Calculated properties

When Cu₃ScIn₂O₆ (C2/m, no. 12) is calculated with PET-OMAD-S (machine-learned potential), the VRH shear modulus G is 40.77 GPa, the Hill-averaged Young's modulus is 111.2 GPa, the highest Γ-point phonon frequency of the simulation cell is 661.9 1/cm, the Hill-averaged Poisson ratio is 0.364, the longitudinal sound velocity v_l (polycrystalline) is 5.715 km s⁻¹ and the aggregate shear-wave velocity V_S is 2.644 km s⁻¹.
We ran TASK on CsBaSrO₆I (R3, no. 146) (remark: doubtful) and found that its m_h* (harmonic average over directions) is 3.722 mₑ.
We ran vdW-DF-cx on Au₇Si (Fm3̄m, no. 225) and found that its atomic volume is 17.3 A^3/atom.
We ran revTPSS on Mn2GaGe (Fm-3m) and found that its N(E) within ~0.2 eV of E_F is 0.841 states/eV per atom, its average v_F is 3.215 10⁵ m/s, its near-E_F spin polarization is -71.41 % and its largest on-site spin moment is 1.371 Bohr magnetons.
We ran rVV10 on Hf₃S₂Se₃Te (P3m1, no. 156) and found that its computed band gap is 0.00 eV.
When Na₂Tl₃Br₅ (C2/m, no. 12) is calculated with DFT (PBEsol) (remark: doubtful), the CBM effective mass is 0.45 mₑ.
We ran SCAN on CsCl-type CsAu (Pm3̄m, no. 221) and found that its atomic volume is 38.6 A^3/atom. In experiments on it, the volume is 38.60 Å³/atom (293 K, diffraction).
When Mg₃N₂ (P6₃/mmc, no. 194) (under biaxial strain of +1% in the (0001) plane) is calculated with optB88-vdW, the atomic volume is 13.2 A^3/atom.
When InSn2 (I4/mmm) is calculated with HSEsol, the computed band gap is 0.00 eV.
When NbAl (Fd3̄m, no. 227) is calculated with DFT (PBEsol), the N(E) within ~0.2 eV of E_F is 0.841 states/eV per atom and the average v_F is 3.716 10⁵ m/s.
When face-centered cubic Zn is calculated with HSE06 hybrid DFT, the computed band gap is 0.00 eV. As measured, Zn (P63/mmc) has a band gap of 0 eV (a metal, no gap).
We ran PBE0 on RbNCO (R3m) and found that its computed direct band gap is 6.615 eV.
We ran DD-RSH-CAM on SOCl₂ (P2₁/m, no. 11) and found that its computed band gap is 6.65 eV.
We ran PBEsol0 on SrMgSe₂ (R3̄m, no. 166) and found that its computed direct band gap is 3.730 eV.
When PbZn3Se3Te (R3m) is calculated with r²SCAN+rVV10, the formation energy from the elements is -0.60 eV/atom.
When PdAu₇ (Fm3̄m, no. 225) is calculated with DFT (PBEsol), the incompressibility is 180 GPa.